Computed values

formula	space group	system	theory	remark	result	measured
BiBa<sub>6</sub>B<sub>3</sub>S<sub>12</sub>	P2<sub>1</sub>/c, no. 14	-	BLYP	it relaxed far from the starting structure	unit cell dimension a 13.431 angstrom; b-axis lattice constant 21.710 angstrom; lattice parameter c 8.853 angstrom; ∠(a, c) 102.70 deg	-
TiNiSb	F-43m	-	rVV10	-	unit cell dimension a 5.992 angstrom	a = 5.872 Å (diffraction)
potassium metavanadate	Pbcm, no. 57	-	PBE0	-	computed electronic band gap 5.56 eV	band gap = 3.1 eV (powder, 295 K, diffuse reflectance)
γ′-tetrairon nitride	-	-	RPBE	-	volume per atom 11.2 Å³ per atom	Fe4N (P-43m): volume = 10.89 Å³/atom (diffraction)
lithium trihydrogen selenite	Pc, no. 7	-	HSE06+D3	-	unit cell dimension a 5.391 angstrom; b-axis lattice constant 7.856 angstrom; lattice parameter c 7.021 angstrom; ∠(a, c) 122.56 deg	-
magnesite (MgCO3)	R-3c	-	B3LYP	-	volume per atom 9.5 Å³ per atom	volume = 9.30 Å³/atom (diffraction)
intermetallic TiCoSn	F-43m, no. 216	-	BLYP	-	volume per atom 18.3 Å³ per atom	volume = 17.97 Å³/atom (diffraction)
chromium hexacarbonyl	Pnma, no. 62	-	rev-vdW-DF2	-	volume per atom 15.1 Å³ per atom	volume = 15.90 Å³/atom (diffraction)
alpha-magnesium hydride	P4<sub>2</sub>/mnm, no. 136	r²SCAN-relaxed geometry	G0W0 from PBE	-	computed electronic band gap 5.93 eV	-
Ag<sub>2</sub>KPS<sub>4</sub>	I-42m, no. 121	r²SCAN-relaxed geometry	G0W0 from r2SCAN, plus r2SCAN's shift by spin-orbit coupling	-	computed smallest valence-to-conduction band separation at the same k-point 3.21 eV	-
dysprosium orthoferrite	Pnma, no. 62	-	LDA	-	volume per atom 9.8 Å³ per atom	volume = 11.31 Å³/atom (293 K, diffraction)
matlockite-type strontium fluorochloride	P4/nmm, no. 129	-	PBE0	-	elastic modulus C<sub>33</sub> 69.1 GPa; elastic modulus C<sub>44</sub> 26.7 GPa; elastic modulus C<sub>66</sub> 28.4 GPa	C33 = 76.8 GPa (ultrasonic and Brillouin scattering), C44 = 28.7 GPa (ultrasonic and Brillouin scattering), C66 = 31.5 GPa (ultrasonic and Brillouin scattering)
wurtzite GaN	P63mc	-	PBEsol	-	volume per atom 11.4 Å³ per atom	volume = 11.52 Å³/atom (diffraction)
SmK<sub>3</sub>As<sub>2</sub>S<sub>8</sub>	C2/c, no. 15	-	revPBE+D3	-	unit cell dimension a 10.290 angstrom; b-axis lattice constant 18.296 angstrom; lattice parameter c 8.789 angstrom; ∠(a, c) 116.61 deg	-
Mn3Ta2O8	I41/a	-	LDA	-	computed smallest valence-to-conduction band separation at the same k-point 1.30 eV	-
Dy<sub>2</sub>Ba<sub>3</sub>P<sub>4</sub>S<sub>16</sub>	Pbcn, no. 60	-	PBEsol	-	unit cell dimension a 18.906 angstrom; b-axis lattice constant 10.192 angstrom; lattice parameter c 12.505 angstrom	a = 19.112, b = 10.265, c = 12.602 Å (293 K, diffraction, on the paper's own axes)
B20 manganese monosilicide	-	-	r2SCAN0	-	unit cell dimension a 4.805 angstrom	a = 4.56 Å
GdScO3	Pnma	-	revPBE+D3	-	static relative permittivity 28.4	static permittivity = 21 (orthorhombic perovskite, single crystal, 298 K)
C54-titanium disilicide	-	-	revPBE+D3	-	bulk modulus K 166 GPa	bulk modulus = 148.9 GPa (single crystal, Hill average of Nakamura's measured elastic constants)
intermetallic CeNi<sub>2</sub>Al<sub>3</sub>	P6/mmm, no. 191	-	rVV10	-	Ce spin moment 0.00 μ_B	-
lanthanum cobalt germanide (LaCoGe<sub>3</sub>)	I4mm, no. 107	-	LAK	-	formation energy per atom -0.38 eV atom⁻¹	-
cubic rubidium calcium fluoride	-	-	revPBE+D3	-	elastic modulus C<sub>33</sub> 98.0 GPa; elastic modulus C<sub>44</sub> 20.0 GPa; elastic modulus C<sub>66</sub> 20.0 GPa	-
rhenium tetraboride	P6<sub>3</sub>/mmc, no. 194	-	rVV10	-	formation energy per atom -0.14 eV atom⁻¹	-
spinel manganese ferrite	-	-	HSE06+D3	D3 may have made this false	ion-clamped dielectric constant 5.38	-